Formula; Space group; System; Method; Remark; Result; experimental value
Ga3Mg6Si2Ge; C2; -; WC; -; computed band gap 0.00 eV; -
PbAuZr; P-6m2; -; HSE06 hybrid DFT; -; "shear modulus (Hill average) 36.81 GPa; Young's modulus (Hill average) 98.93 GPa; elastic constant C11 170.7 GPa; elastic constant C12 111.1 GPa; elastic constant C13 67.01 GPa; elastic constant C33 138.1 GPa"; -
HgMg3Se4; P-43m; under biaxial strain of +1.6% in the (111) plane; r2SCAN meta-GGA; -; "lowest optical phonon at the zone centre (negative if imaginary) 42.43 cm⁻¹; mean lattice thermal conductivity at 300 K 3.508 W/(m K); lattice thermal conductivity across the c axis at 300 K 3.511 W/(m K); lattice thermal conductivity along the c axis at 300 K 3.502 W/(m K); mean lattice thermal conductivity at 300 K with a single isotope of each element 3.605 W/(m K)"; -
Al2RhZr; P4/mmm; -; HSE06 hybrid DFT; -; computed band gap 0.00 eV; -
Ga3Ta3B; Imm2; -; r2SCAN meta-GGA; -; formation energy -0.12 eV/atom; -
Ag3As; Pmmn; -; MACE-MPA-0 (machine-learned potential); -; "shear modulus (Hill average) 15.50 GPa; Young's modulus (Hill average) 43.56 GPa; Poisson's ratio (Hill average) 0.405; longitudinal speed of sound in a polycrystal 3.280 km/s; transverse speed of sound in a polycrystal 1.312 km/s; elastic Debye temperature 167.7 K"; -
wakefieldite (VYO4); -; under biaxial strain of -1.5% in the (001) plane; r2SCAN meta-GGA; -; "energy relative to the unstrained cell 4.970 meV/atom; mean in-plane stress, positive in tension -4.116 GPa"; -
PtTiZr; Imma; -; PBEsol+DMFT; -; "largest lasting moment of a d shell in the paramagnet 0.155 μB; largest instantaneous moment of a d shell 1.617 μB; mass enhancement of the quasiparticles 1.091"; -
Lu4Se5S; Pm; -; TPSS; doubtful: it includes the strain energy of another functional's geometry; formation energy -1.97 eV/atom; -
Co2ScBSi; Fmm2; -; GGA-PBEsol; -; density of states within about 0.4 eV of the Fermi level 0.473 states/eV per atom; -
fluorite-type Al2Au; -; biaxially strained by -1.5% in the (111) plane, cell otherwise fixed; EAM (force field); without LO-TO splitting; highest zone-center phonon frequency 208 cm-1; -
PNO; I212121; -; HSE06+BSE; -; "binding energy of the lowest direct exciton 1.169 eV; energy of the lowest bright exciton 6.029 eV; refractive index at 589 nm with excitons 1.819"; -
Y2SiMoO8; I-4; -; GGA-PBEsol; -; computed band gap 2.37 eV; -
AuLaSi2; R-3m; at the lattice parameters of LaRhSi2; AM05; -; "density of states within about 0.2 eV of the Fermi level 0.171 states/eV per atom; mean Fermi velocity 5.458 10⁵ m/s"; -
CdMn2Ge; I4mm; -; GGA-PBEsol; -; computed band gap 0.00 eV; -
moissanite-6H (SiC); -; under biaxial strain of -1% in the (10-10) plane; GGA-PBEsol; -; volume 10.2 Å³/atom; unstrained SiC (6-layer polytype, P63mc): volume = 10.36 Å³/atom (diffraction)